DFT-PBEsol gives trigonal Ce₂YO₃ in No. 164 (remark: without LO-TO splitting) an ω_max(Γ) of 408 cm^-1. MACE-MPA-0 (machine-learned potential) predicts that a 2D sheet of ordered Sn₀.₅Ge₀.₅Se (ε = +2% along the shortest lattice translation, zero transverse strain) (remark: without LO-TO splitting) has an ω_max(Γ) of 217 cm^-1. DFT-PBEsol predicts that monoclinic ordered Sn₀.₂₅Si₀.₇₅O₂ in No. 12 ((010) plane strained biaxially by +2%, remaining dimensions unchanged) (remark: without LO-TO splitting) has an ω_max(Γ) of 822 cm^-1. SevenNet-l3i5 (machine-learned potential) predicts that tetragonal PbAl₂HfO₆ in No. 121 (remark: without LO-TO splitting) has an ω_max(Γ) of 712 cm^-1. DFT-PBEsol gives Cs5NaSe3 in P-62m (remark: without LO-TO splitting) an ω_max(Γ) of 226 cm^-1. CHGNet 0.3.0 (machine-learned potential) gives a 2D sheet of TaS₂ (biaxially strained in plane by +0.8%) (remark: without LO-TO splitting) an ω_max(Γ) of 326 cm^-1. MACE-MPA-0 (machine-learned potential) gives orthorhombic Ti₂N₂O in No. 36 (remark: without LO-TO splitting) an ω_max(Γ) of 743 cm^-1. DFT-PBE gives monoclinic Sc₂GeSiO₇ in No. 8 (under 12 GPa pressure) (remark: without LO-TO splitting) an ω_max(Γ) of 1090 cm^-1. EAM (force field) gives cubic Zr₃Ag in No. 221 ((001)-plane biaxial strain: -0.5%) (remark: without LO-TO splitting) an ω_max(Γ) of 199 cm^-1. DFT-r2SCAN predicts that zinc-blende BeS in F-43m (-1% uniaxial strain along [001]) (remark: without LO-TO splitting) has an ω_max(Γ) of 568 cm^-1. PET-OMat-S (machine-learned potential) predicts that rhombohedral CoPtNi₂ in No. 166 (remark: without LO-TO splitting) has an ω_max(Γ) of 282 cm^-1. SevenNet-l3i5 (machine-learned potential) gives hexagonal W₂MoN₃ in No. 187 (remark: without LO-TO splitting) an ω_max(Γ) of 580 cm^-1. MACE-MPA-0 (machine-learned potential) predicts that hexagonal Co₂Pt₂TiGe in No. 187 (remark: without LO-TO splitting) has an ω_max(Γ) of 239 cm^-1. In experiments on unstrained Ge (diamond, Fd-3m), the highest zone-centre phonon is 300.7 cm⁻¹ (single crystal, 298 K, Raman scattering). GFN1-xTB (tight binding) predicts that 4H-Ge ((101̄0)-plane biaxial strain: +0.75%) (remark: without LO-TO splitting) has an ω_max(Γ) of 226 cm^-1. MACE-MPA-0 (machine-learned potential) gives tetragonal LaScAl₂O₆ in No. 125 (remark: without LO-TO splitting) an ω_max(Γ) of 873 cm^-1. DFT-PBE predicts that SnSiO4 in F-43m (remark: without LO-TO splitting) has an ω_max(Γ) of 1065 cm^-1. DFT-PBE predicts that cubic HgS₂ in No. 205 (remark: without LO-TO splitting) has an ω_max(Γ) of 471 cm^-1. DFT-PBEsol gives rhombohedral ordered Hg₀.₅Zn₀.₅Te in No. 160 ((0001)-plane biaxial strain: +2%) (remark: without LO-TO splitting) an ω_max(Γ) of 172 cm^-1. GFN1-xTB (tight binding) gives rhombohedral CSi₃ in No. 160 (remark: without LO-TO splitting) an ω_max(Γ) of 636 cm^-1. DFT-r2SCAN predicts that cubic Ag₃NbS₄ in No. 215 (remark: without LO-TO splitting) has an ω_max(Γ) of 390 cm^-1. Measurements on unstrained ZnS (F-43m) find a highest zone-centre phonon of 277 cm⁻¹ (Raman scattering at room temperature). PET-OMat-S (machine-learned potential) predicts that 4H-ZnS ((0001)-plane biaxial strain: -2.25%) (remark: without LO-TO splitting) has an ω_max(Γ) of 337 cm^-1. As measured, ScN (Fm-3m) has a highest zone-centre phonon of 340.7 cm⁻¹ (film, spectroscopic ellipsometry). revTPSS predicts that rock-salt ScN in Fm-3m (+2% biaxial strain in the (001) plane) (remark: without LO-TO splitting) has an ω_max(Γ) of 361 cm^-1. DFT-PBE predicts that fluorite-type BaCl₂ (uniaxially strained by +1.5% along [001]) (remark: without LO-TO splitting) has an ω_max(Γ) of 154 cm^-1. GFN1-xTB (tight binding) predicts that NiSi2 in Fm-3m (remark: without LO-TO splitting) has an ω_max(Γ) of 185 cm^-1. PET-OMat-S (machine-learned potential) predicts that tetragonal K₂NiO₂ in No. 139 ((001) plane strained biaxially by -3%, remaining dimensions unchanged) (remark: without LO-TO splitting) has an ω_max(Γ) of 779 cm^-1. DFT-PBEsol gives tetragonal ordered AlP₀.₂As₀.₈ in No. 82 ((001) plane strained biaxially by -4.5%, remaining dimensions unchanged) (remark: without LO-TO splitting) an ω_max(Γ) of 465 cm^-1. bond-order (force field) gives trigonal ordered Cd₀.₅Zn₀.₅Te in No. 156 (uniaxially strained by +1.5% along [112̄0]) (remark: without LO-TO splitting) an ω_max(Γ) of 224 cm^-1. SevenNet-0 (machine-learned potential) predicts that rhombohedral LiAuF₆ in No. 148 ((0001)-plane biaxial strain: -1.6%) (remark: without LO-TO splitting) has an ω_max(Γ) of 572 cm^-1. DFT-PBEsol predicts that orthorhombic TaNbCN in No. 25 ((010) plane strained biaxially by +2.4%, remaining dimensions unchanged) (remark: without LO-TO splitting) has an ω_max(Γ) of 592 cm^-1. PET-OMAD-S (machine-learned potential) gives KAlSTe in Pmm2 (remark: without LO-TO splitting) an ω_max(Γ) of 407 cm^-1. DFT (LDA) predicts that trigonal ordered LiCl₀.₂₅I₀.₇₅ in No. 156 (remark: without LO-TO splitting) has an ω_max(Γ) of 383 cm^-1. Experiment gives unstrained Cs2GeF6 (Fm-3m) a highest zone-centre phonon of 614 cm⁻¹ (powder, Raman). PET-MAD-S 1.6+D3(BJ) (machine-learned potential) predicts that cubic Cs₂GeF₆ in No. 225 (same cell size and shape as Cs₂SiF₆) (remark: without LO-TO splitting) has an ω_max(Γ) of 588 cm^-1.